DFT (PBEsol) predicts that CdCrSTe in P3m1 (+1% uniaxial deformation along [1-100]) has a calculated band gap of 0.0 eV.
r2SCAN+SOC predicts that ordered Zn0.5Hg0.5Te in R3m (-2% (0001) biaxial strain) (remark: doubtful: the gap is so narrow that the bands may be crossed or inverted) has a calculated band gap of 0.1 eV.
vdW-DF-C09 gives CrTaO4 (chromium(III) tantalate) in I41md (+2.4% biaxial strain parallel to (110), zero out-of-plane strain) a calculated band gap of 0.9 eV. Measurements on unstrained CrTaO4 (alloy, P42/mnm) find a band gap of 2.82 eV (UV-vis diffuse reflectance).
HSE06@PBE gives Al2AsSb in Cm (Cm order with 50% unlike pairs) a calculated band gap of 1.1 eV.
PBE+SOC predicts that a freestanding sheet of ordered W0.5Mo0.5S2 (in-plane uniaxial ε = +1.5%, ⊥ shortest lattice translation, other dimensions kept constant) has a calculated band gap of 0.0 eV.
HSE06@PBE gives pyrite-type CdS2 in Pa-3 (+2% uniaxial deformation along [111]) a calculated band gap of 2.1 eV.
DFT (PBE) predicts that ordered AlAs0.25Sb0.75 in P3m1 has a calculated band gap of 0.2 eV.
rev-vdW-DF2 gives WNbS2Se2 in P-6m2 (+2% (0001) biaxial strain) a calculated band gap of 0.0 eV.
WC predicts that ZrTaCN in P4/mmm (+1.6% uniaxial strain along [001]) has a calculated band gap of 0.0 eV.
revTPSS predicts that SnSi2C3 in P3m1 (-1% (0001) biaxial strain) (remark: doubtful: the gap is so narrow that the bands may be crossed or inverted) has a calculated band gap of 0.1 eV.
HSE06 hybrid DFT predicts that CuAgO in Cmme (remark: doubtful: the step to a band edge, which was taken from another method's bands, may not hold here) has a calculated band gap of 1.6 eV.
rSCAN gives ordered Sn0.125Si0.375Ge0.5 in Amm2 (-1% (010) biaxial strain) (remark: doubtful: so small a gap may close between the k-points) a calculated band gap of 0.0 eV.
r2SCAN meta-GGA predicts that Zr2CaPbO6 in P4/mmm has a calculated band gap of 3.7 eV.
HSE06@PBE predicts that SiC (carborundum) in P-6m2 (+2.4% (0001) biaxial strain) has a calculated band gap of 2.1 eV. Experiment gives unstrained SiC (3C) a band gap of 2.3 eV (indirect; same value listed for 0 K and room temperature).
HSE06@PBE gives BN (boron nitride) in P-6m2 a calculated band gap of 5.7 eV. In the lab, it shows an optical gap of 6.04 eV (deep-UV cryogenic micro-photoluminescence of the exciton).
DFT (PBEsol) predicts that ordered PdTe0.5Se1.5 in P21 (-0.75% (010) biaxial strain) has a calculated band gap of 0.0 eV.
GW (G₀W₀@PBE) predicts that InCu2ScO4 in P-3m1 has a calculated band gap of 1.8 eV.
HSEsol predicts that Cu2O in Pn-3m (+1.5% uniaxial strain along [111]) has a calculated band gap of 2.0 eV. In the lab, unstrained Cu2O (Pn-3m) shows a band gap of 2.0 eV (0 K).
RPBE gives HfTi2CN2 in P3m1 (-1.2% (0001) biaxial strain) a calculated band gap of 0.0 eV.
GW (G₀W₀@PBE) predicts that NbTaO5 in Pm (-2.25% [100] uniaxial strain, lateral dimensions fixed) has a calculated band gap of 3.0 eV.
GW (G₀W₀@LDA) gives Al3PAs2 in P3m1 (2 GPa) a calculated band gap of 1.8 eV.
HSEsol gives rutile molybdenum(IV) oxide in P42/mnm a calculated band gap of 0.0 eV.
PBE0@PBE gives anatase HfO2 in I41/amd (-3% biaxial strain in the (001) plane, other dimensions held) a calculated band gap of 7.3 eV. When unstrained HfO2 (phase not stated) is measured, the band gap is 5.8 eV (approximate value).
HSE06@PBE gives ordered Sn0.5Si0.5O2 in C2221 (+2% biaxial strain parallel to (001), zero out-of-plane strain) a calculated band gap of 4.9 eV.
DFT (PBEsol) gives Lu2YLaO6 in P-3m1 a calculated band gap of 3.2 eV.
r2SCAN meta-GGA predicts that AlGa2InO6 in R3 (-4.5% [1-100] uniaxial strain, lateral dimensions fixed) has a calculated band gap of 3.4 eV.
GLLB-SC predicts that ordered In0.5Ga1.5O3 in R3 has a calculated band gap of 4.2 eV. When In0.5Ga1.5O3 (alloy) is measured, the band gap is 4.55 eV (film).
HSE06 hybrid DFT predicts that ordered SnSe0.25Te0.75 in P4/mmm (-4.5% biaxial strain parallel to (001), zero out-of-plane strain) (remark: doubtful: the step to a band edge, which was taken from another method's bands, may not hold here) has a calculated band gap of 0.0 eV.
HSE06@PBE gives AlGa3B4N4P4 in P-6m2 (+1% biaxial strain in the (0001) plane) a calculated band gap of 0.6 eV.
PBE+D3 predicts that 2H-SnS2 in P-3m1 (-3.6% uniaxial strain along [1-100]) has a calculated band gap of 1.2 eV. Measurements on unstrained SnS2 (berndtite, P-3m1) find a band gap of 2.1 eV.
HSE06@PBE gives GaInS3 in C2/m (-0.5% (001) biaxial strain) a calculated band gap of 1.8 eV. Measurements on unstrained GaInS3 (P61) find a band gap of 2.73 eV (imaging spectroscopic ellipsometry).
PBE0@PBE predicts that YTaO4 in P-4m2 (at 8 GPa) has a calculated band gap of 5.1 eV. As measured, YTaO4 (phase not stated) has an optical gap of 5.1 eV (undoped, absorption and luminescence spectra).